DFT results

We ran DFT (PBEsol) on monoclinic MgHgAs2O7 in C2 and found that its volume per atom is 12.8 Å^3/atom.
We ran PET-OMAD-S+D3(BJ) (machine-learned potential) on InGaSeTe in Cm (+0.75% biaxial strain in the (100) plane) and found that its volume per atom is 27.9 Å^3/atom.
When rhombohedral ScInN2 in R-3m (+1% biaxial strain in the (0001) plane, other dimensions held) is calculated with DFT (PBE) (remark: without LO-TO splitting), the highest-frequency Γ mode without LO–TO splitting is 579 cm-1.
We ran PET-OMat-S (machine-learned potential) on hexagonal NiFe2Co in P-6m2 (remark: without LO-TO splitting) and found that its highest-frequency Γ mode without LO–TO splitting is 276 cm-1.
When Sn5Si7 in P3m1 is calculated with TPSS (remark: doubtful: it includes the strain energy of another functional's geometry), the formation energy from the elements is 0.19 eV atom⁻¹.
We ran DFT (PBE) on tetragonal Mg2CrIr5C2 in P4/mbm and found that its magnetic moment per atom is 0.00 Bohr magnetons per atom.
We ran r²SCAN+rVV10 on tetragonal Cu2FeTiSe4 in I-42m and found that its magnetic moment per atom is 0.00 Bohr magnetons per atom.
When monoclinic SnPbSeTe in Pm is calculated with DFT-LDA, the volume per atom is 29.1 Å^3/atom.
We ran Tersoff (force field) on orthorhombic GeSi15 in Amm2 (+1.5% biaxial strain in the (010) plane, other dimensions held) and found that its strain energy per atom is 6.192 meV atom⁻¹ and its mean biaxial stress (tension positive) is 3.223 GPa.
We ran DFT (PBEsol) on cubic PdCuNiSn in F-43m (on the lattice of AgCuNiSn) and found that its density of states within about 0.2 eV of the Fermi energy is 0.533 states/eV per atom, its mean carrier speed at the Fermi energy is 6.713 10⁵ m/s and its largest atomic spin magnetic moment is 0.000 μ_B.
We ran rev-vdW-DF2 on hexagonal TaMoS4 in P-6m2 (+1.5% biaxial strain in the (0001) plane) and found that its volume per atom is 19.1 Å^3/atom.
When LiCu2F5 in Cmcm is calculated with vdW-DF2, the density of states within about 0.4 eV of the Fermi energy is 0.683 states/eV per atom and the largest atomic spin magnetic moment is 0.002 μ_B.
We ran PET-OMat-S (machine-learned potential) on monoclinic PdNiSi2 in P2_1/m and found that its bulk modulus K is 152 GPa.
When cubic ZrO2 in Fm-3m is calculated with WC, the directionally averaged hole effective mass (harmonic mean) is 0.719 m_e.
When a free-standing 2D crystal of CrCl3 (+1% biaxial strain in its plane) is calculated with DFT-LDA, the largest atomic spin magnetic moment is 2.656 μ_B, the strain energy per atom is 0.702 meV atom⁻¹ and the average in-plane stress (tensile positive) is 0.520 N/m.
When tetragonal AuCu2 in I4/mmm is calculated with EAM (force field), the volume per atom is 13.7 Å^3/atom.
When tetragonal Eu2STe in P4/mmm is calculated with PET-OMat-S (machine-learned potential) (remark: without LO-TO splitting), the highest-frequency Γ mode without LO–TO splitting is 149 cm-1.
When tetragonal HfZr2O6 in I4/mmm (at 6 GPa) is calculated with DFT (PBE), the effective mass of electrons is 0.79 m_e.
We ran rev-vdW-DF2 on brucite-type H2MnO2 (remark: not the ground state; without LO-TO splitting) and found that its highest-frequency Γ mode without LO–TO splitting is 3607 cm-1. Experimentally, H2MnO2 (P-3m1) has a highest zone-centre phonon of 3625 cm⁻¹ (powder, 295 K, infrared absorption).
We ran PET-MAD-S 1.6 (machine-learned potential) on rhombohedral In5PAs4 in R3m (remark: without LO-TO splitting) and found that its highest-frequency Γ mode without LO–TO splitting is 311 cm-1.
We ran r²SCAN+D3(BJ) on trigonal Ga4Te3Se in P3m1 (remark: doubtful) and found that its effective mass of electrons is 0.15 m_e.
When tetragonal RhCuAl2 in P4/mmm is calculated with DFT (PBEsol), the volume per atom is 13.1 Å^3/atom.
When monoclinic LaV3O9 in P2_1/m is calculated with PBE+U, the volume per atom is 13.9 Å^3/atom.
When CdZnSe2 in P-3m1 is calculated with r²SCAN+rVV10, the calculated bandgap is 1.42 eV. As measured, CdZnSe2 (alloy, F-43m) has a band gap of 2.1 eV (experimental value quoted from Adachi's 2009 compilation).